Simulation summary

- orthorhombic WV₃O₈ [Cmmm]: MACE-MPA-0 (machine-learned potential) (remark: without LO-TO splitting) top zone-centre optical mode 740 cm^-1
- tetragonal Ta₂CuAl₅ [P4/mmm]: PET-MAD-S 1.6 (machine-learned potential) G_Hill 110.9 GPa, VRH Young's modulus 262.7 GPa, c11 267.1 GPa, c12 103.9 GPa, c13 65.02 GPa, c33 253.1 GPa
- Li2AgSb [Cmcm]: HSE06@PBE calculated minimum vertical band gap 0.577 eV
- tetragonal NaMnAs [P4/nmm], -1.2% equibiaxial strain in (110): PBE (remark: doubtful: the gap is so narrow that the bands may be inverted) conduction-band effective mass 1.80 mₑ
- cubic BaZrO3 [Pm-3m], +3% biaxial strain in the (001) plane: rigid-ion Morse (force field) average volume per atom 15.5 Å^3/atom [experimental value: unstrained BaZrO3 (Pm-3m): volume = 14.73 Å³/atom (diffraction)]
- cubic BAs: r2SCAN calculated minimum vertical band gap 3.439 eV [experimental value: smallest direct gap = 4.12 eV (298 K, ellipsometry)]
- Sr2PbTi3O9 [P4/mmm], +1% biaxial strain in the (001) plane: r2SCAN average volume per atom 12.2 Å^3/atom
- tetragonal WMoO₆ [P4mm], +1.6% axial strain in the [100] direction: PBE strain energy per atom 2.336 meV per atom, σ_uniaxial (tensile > 0) 3.238 GPa